Calculated properties

* orthorhombic lanthanum rhodate [Cmcm]: r2SCAN volume 12.3 Å³/atom [experiment: LaRhO3 (Pnma): volume 12.43 Å³/atom (294 K, diffraction)]
* orthorhombic cesium strontium iodide [Cmcm]: r2SCAN bulk modulus 13 GPa